Within r2SCAN+SOC, tetragonal Ba$_{2}$Ca$_{2}$SbBiS in No. 107 is found to have a cell volume per atom of 36.0 A^3/atom. Ta substituting for Sr in SrLa4 in I4/mmm (1 in 5) was studied in GGA-PBEsol, where its cell length a equals 3.676 angstrom, its c equals 25.60 angstrom, its average bond length at the dopant site (12 nearest neighbors) equals 3.508 angstrom and its change in cell volume per atom equals -5.586 %. Within GAM, body-centered tetragonal Pa is found to have an average DOS within approximately ±0.4 eV of the Fermi level of 2.771 states/eV per atom. Within r2SCAN+D3(BJ), rhombohedral CdCl$_{2}$ in No. 166 is found to have a cell volume per atom of 24.7 A^3/atom. Experiment gives it a volume of 24.94 Å³/atom (diffraction). Within HSE, monoclinic Sr$_{2}$CaZn$_{9}$ in No. 12 (remark: doubtful: it includes the strain energy of another functional's geometry) is found to have a ΔE$_{f}$ of -0.16 eV atom⁻¹. A (0001) film of Ti6Al2O (about 9 Å thick (on the ordered crystal's own axes), with Hf for the outermost Ti) was studied in HLE17, where its average DOS within approximately ±0.2 eV of the Fermi level equals 1.160 states/eV per atom. Within evGW@r2SCAN, tetragonal SnS$_{2}$ in No. 122 is found to have a calculated maximum gap around the Fermi energy of 3.672 eV and a calculated energy separation between the highest filled and lowest empty states of 3.672 eV. When SnS2 (P-3m1) is measured, the band gap is 2.2 eV (n-type). tetragonal ordered Ta$_{0.75}$Nb$_{0.25}$Cr$_{2}$ in No. 115 was studied in PET-OMat-S (machine-learned potential), where its transverse wave speed c$_{T}$ in a polycrystalline solid equals 2.600 km/s and its Debye temperature derived from elastic moduli equals 362.8 K. Within DFT-LDA, the (001) surface of HfNi2Te3 in C2/m (7.1 Å film) (remark: doubtful: it includes the strain energy of another functional's geometry) is found to have a γ$_{surf}$ of 0.60 J/m^2. W-site Nb in monoclinic CaWO$_{4}$ in No. 15 (1 in 4) was studied in r²SCAN, where its total spin moment m$_{s}$ of the cell equals 1 μ_B and its largest on-site spin moment equals 0.174 μ_B. trigonal CaMgTeSO$_{8}$ in No. 156 was studied in r²SCAN, where its cell volume per atom equals 13.9 A^3/atom. A sheet of As3Se4 in R-3m (2 layers) was studied in HISS (remark: doubtful), where its average DOS within approximately ±0.2 eV of the Fermi level equals 0.346 states/eV per atom. Within GGA-PBEsol, the (100) surface plane of monoclinic IrCo$_{2}$ in No. 12 (8.9 Å film) is found to have a magnetic moment of 1.23 Bohr magnetons per atom. A sheet of monoclinic SnSe$_{5}$ in No. 12 (4 layers) was studied in rVV10, where its electron affinity (EA) equals 5.63 eV. Within HSE, orthorhombic V$_{3}$AsN in No. 63 is found to have a calculated energy band gap of 0.00 eV. Measurements on it find a band gap of 0 eV (filled Re3B type, a metal, no gap). A substitutional chlorine impurity at the oxygen site (ClO) (site 4 of 4) in TiLaP₂O₈ in C2 (1 in 32) was studied in HISS, where its calculated energy separation between the highest filled and lowest empty states equals 1.623 eV, its total spin moment m$_{s}$ of the cell equals 5 μ_B and its largest on-site spin moment equals 1.341 μ_B. Within HSE, the (11$\bar{2}$0) surface plane of rhombohedral Sc$_{4}$Au$_{2}$AgGa in No. 166 (4.7 Å film) is found to have an average DOS within approximately ±0.2 eV of the Fermi level of 0.573 states/eV per atom. The (11$\bar{2}$0) surface plane of trigonal Er$_{2}$O$_{2}$Se in No. 164 (3.7 Å film) was studied in GGA-PBEsol, where its γ$_{surf}$ equals 0.88 J/m^2. Within DFT-LDA, Ba3SrSb4H4 in P1 (remark: doubtful: it includes the strain energy of another functional's geometry) is found to have a formation energy referenced to the P1 phases of BaSbH and SrSbH of 8.136 meV per atom. triclinic Ag$_{7}$HgAl$_{4}$ in No. 1 (close pair) was studied in r²SCAN (remark: doubtful: the reference from which the result counts may be unsound), where its pair interaction energy E$_{int}$ (negative values indicate attraction) equals 0.120 eV. Within HSE, monoclinic ordered LaAl$_{0.75}$In$_{0.25}$Se$_{2}$ in No. 8 is found to have a formation energy referenced to the Pmc21 phases of LaInSe$_{2}$ and LaAlSe$_{2}$ of 2.370 meV per atom. A neutral Ta antisite on the Ti site in orthorhombic Ti$_{2}$TaSi$_{6}$ in No. 21 (36-atom cell) was studied in HISS, where its average DOS within approximately ±0.4 eV of the Fermi level equals 0.208 states/eV per atom. Within HSE, Al-site Cd (next to 3 As and 1 P) in trigonal Al$_{2}$BPAs$_{2}$ in No. 156 (1 in 8) is found to have a calculated maximum gap around the Fermi energy of 0.633 eV and a calculated energy separation between the highest filled and lowest empty states of 0.000 eV. The (11-20) surface of Mg6Pd2Cu in P-3m1 (9.1 Å film) was studied in vdW-DF3-opt2 (remark: doubtful: it includes the strain energy of another functional's geometry), where its γ$_{surf}$ equals 0.94 J/m^2.